TiMoSn (I4/mmm) by r2SCAN → K_0 127 GPa
Mo3Co3N (Fd-3m) by r2SCAN → K_0 257 GPa [measured: bulk modulus 350 GPa (powder, X-ray diffraction in a diamond anvil cell)]
Ca2La3Pd2 (C2/m) by r2SCAN → K_0 33 GPa
Sc5SeS5 (C2/m) by r2SCAN → K_0 86 GPa
silver hexafluorophosphate (AgPF6) (R-3) by r2SCAN → K_0 20 GPa
Zr2Ni9In (P4/mmm) by r2SCAN → K_0 183 GPa
Ca2Ni2Cu (Immm) by r2SCAN → K_0 69 GPa
YFeBN (P4/nmm) by r2SCAN → K_0 169 GPa
Li3Au (Fm-3m) by r2SCAN → K_0 36 GPa
ZrPd6Bi (P4/mmm) by r2SCAN → K_0 157 GPa
La2Rh4ZnSb3 (P-4m2) by r2SCAN → K_0 123 GPa
gadolinium titanate (Gd2Ti2O7) (Fd-3m) by r2SCAN → K_0 202 GPa [measured: bulk modulus 176 GPa (high-pressure X-ray diffraction)]
Sc2ZrFe (Cmcm) by r2SCAN → K_0 75 GPa
Co6Ni5Rh (Cmmm) by r2SCAN → K_0 215 GPa
ErMnGe (Pnma) by r2SCAN → K_0 86 GPa
K2MnF5·H2O (P21/m) by r2SCAN+U → K_0 21 GPa
VMn11Ga2Al2 (R-3m) by r2SCAN → K_0 94 GPa
SrPt3In3 (Pmmn) by r2SCAN → K_0 103 GPa
La2Zn2In (Cmmm) by r2SCAN → K_0 52 GPa
Ba2CaB6O12 (R-3) by r2SCAN → K_0 56 GPa
CaPd3Cu2 (P6/mmm) by r2SCAN → K_0 121 GPa
SrCu4F12 (Im-3) by r2SCAN → K_0 43 GPa
La2Pt6Ga (C2/m) by r2SCAN → K_0 154 GPa
Fe4AuAl5 (P4/mmm) by r2SCAN → K_0 124 GPa
HfTaMo6 (Amm2) by r2SCAN → K_0 238 GPa
Ba2OF2 (P42/mcm) by r2SCAN → K_0 32 GPa
Zn3GaCr8S16 (R3m) by r2SCAN → K_0 89 GPa
CsZrPS5 (P-1) by r2SCAN+rVV10 → K_0 13 GPa
KNiAl2(PO4)3·2H2O (C2/c) by r2SCAN+U → K_0 85 GPa
TiIr4Al3 (I4/mmm) by r2SCAN → K_0 249 GPa
ZnMo2O7 (P21) by r2SCAN → K_0 7 GPa
MgIn2F8 (C2/m) by r2SCAN → K_0 82 GPa